At the DFT (LDA) level, Hf$_8$C$_5$ (R$\bar{3}$m, rhombohedral) (+2% (0001) biaxial strain) shows a calculated electronic band gap of 0.0 eV.
According to PBE0@PBE, GeSiN$_2$O (P2$_1$, monoclinic) (-2% (100) biaxial strain) has a calculated electronic band gap of 6.1 eV.
According to r2SCAN+SOC, PtSiCSn (P3m1, trigonal) (at a pressure of 3 GPa) has a calculated electronic band gap of 0.0 eV.
According to DFT-PBE, WNb (Imma, orthorhombic) has a calculated electronic band gap of 0.0 eV.
As measured, Mo2SeS3 (alloy, P63/mmc) has an optical gap of 1.79 eV (1 layer, photoluminescence). At the HSE06@PBE level, Mo2SeS3 (P3m1) (+1.6% biaxial strain in the (0001) plane, other dimensions held) shows a calculated electronic band gap of 1.0 eV.
When Mg0.2Zn0.8O (wurtzite, P63mc) is measured, the band gap is 3.58 eV (film, 300 K, UV-Vis transmittance and reflectance). According to DFT-r2SCAN, ordered Mg$_{0.2}$Zn$_{0.8}$O (P3m1, trigonal) (+3% strain applied along the [1$\bar{1}$00] axis) has a calculated electronic band gap of 1.3 eV.
According to DFT-HSE06, a two-dimensional crystal of BiSbI$_6$ has a calculated electronic band gap of 2.9 eV.
According to PBE+D3(BJ), Li$_2$ZnCdP$_2$ (P$\bar{4}$m2, tetragonal) (+1% strain applied along the [100] axis) has a calculated electronic band gap of 0.9 eV.
Experiment gives unstrained YNbO4 (C2/c) an optical gap of 4.1 eV (absorbance spectrum). According to PBE0@PBE, YNbO4 (P2/c) (+2.4% biaxial strain in the (001) plane) has a calculated electronic band gap of 6.1 eV.
Measurements on AlAs (phase not stated) find a band gap of 2.23 eV (4 K, indirect). At the PBE0 level, wurtzite AlAs (P63mc) shows a calculated electronic band gap of 3.1 eV.
According to DFT (LDA), MgTeO$_4$ (Cmcm, orthorhombic) has a calculated electronic band gap of 1.4 eV.
According to HSE06@PBE, a sheet of PdPtSe2S2 (+0.75% uniaxial strain along a shortest lattice vector) has a calculated electronic band gap of 2.1 eV.